Simulation summary

With r2SCAN, we obtain for FrLaO2 [P63/mmc] a total (electronic + ionic) dielectric constant of 22.4.
With r2SCAN, we obtain for LiTlZrF6 [P312] (+3% biaxial strain in the (0001) plane) a total (electronic + ionic) dielectric constant of 9.5.
Calculations on LiN3 [C2/m] with r2SCAN yield a total (electronic + ionic) dielectric constant of 9.2.
With r2SCAN+D4, we obtain for SbAsN6 [R3] (remark: doubtful) a total (electronic + ionic) dielectric constant of 13.0.
With PBEsol, we obtain for NaAg3ZrSe4 [P-43m] (+2% biaxial strain in the (111) plane) a total (electronic + ionic) dielectric constant of 7.6.
Calculations on Cs2HgClBr3 [Immm] (+1% biaxial strain in the (100) plane) with r2SCAN yield a total (electronic + ionic) dielectric constant of 10.4.
With PBEsol, we obtain for AlPOTeSe2 [P1] a total (electronic + ionic) dielectric constant of 9.9.
Calculations on RbMgH2F [P4/mmm] (+2.25% uniaxial strain along [110], other dimensions held) with SOGGA11 yield a total (electronic + ionic) dielectric constant of 19.9.
Calculations on CdSiF6 [R-3] with PBEsol yield a total (electronic + ionic) dielectric constant of 5.4.
Calculations on ZnSnF6 [Fm-3m] with PBEsol+D3(BJ)-ATM yield a total (electronic + ionic) dielectric constant of 6.1.
With r2SCAN, we obtain for RbNa2TaSe4 [I-42m] (at 2 GPa) a total (electronic + ionic) dielectric constant of 7.9.
With PBEsol, we obtain for Ba3Pb2SnS6 [C2] a total (electronic + ionic) dielectric constant of 61.9.
With r2SCAN+D3(BJ)-ATM, we obtain for FrAgCu2TeSe [Cm] (1 + 1 superlattice) a total (electronic + ionic) dielectric constant of 6.9.
Calculations on pyrite-type SiN2 (-2% uniaxial strain along [111]) with r2SCAN yield a total (electronic + ionic) dielectric constant of 10.4.
Calculations on Rb2InScS4 [P2/m] with r2SCAN+D3(BJ)-ATM yield a total (electronic + ionic) dielectric constant of 13.0.
Calculations on Mg2C3 [Pnnm] (-2.4% biaxial strain in the (001) plane) with LDA yield a total (electronic + ionic) dielectric constant of 10.2.
With PBEsol, we obtain for zinc-blende GaN (+4.5% shear strain between [110] and [001]) a total (electronic + ionic) dielectric constant of 10.6. In the lab, unstrained GaN (zincblende, F-43m) shows a static permittivity of 9.3.
With PBEsol, we obtain for MgZn4SeTe4 [Imm2] (remark: doubtful) a total (electronic + ionic) dielectric constant of 10.7.
With r2SCAN, we obtain for Lu2Al2GaN5 [R-3m] (-2.4% uniaxial strain along [1-100]) a total (electronic + ionic) dielectric constant of 41.8.
With PBEsol, we obtain for Sc2WN4 [Fddd] (remark: doubtful) a total (electronic + ionic) dielectric constant of 33.6.
With r2SCAN, we obtain for Ba2Cu2O3 [C2/m] a total (electronic + ionic) dielectric constant of 10.0.
Calculations on ZnTe [R3m] with r2SCAN yield a total (electronic + ionic) dielectric constant of 10.2. Measurements on ZnTe (F-43m) find a static permittivity of 10.1.
Calculations on SrZrSO6 [P312] (+3.6% shear strain between [11-20] and [0001]) with r2SCAN yield a total (electronic + ionic) dielectric constant of 17.6.
With r2SCAN, we obtain for CdSiN2 [I-42d] (+1.2% biaxial strain in the (001) plane) a total (electronic + ionic) dielectric constant of 11.5.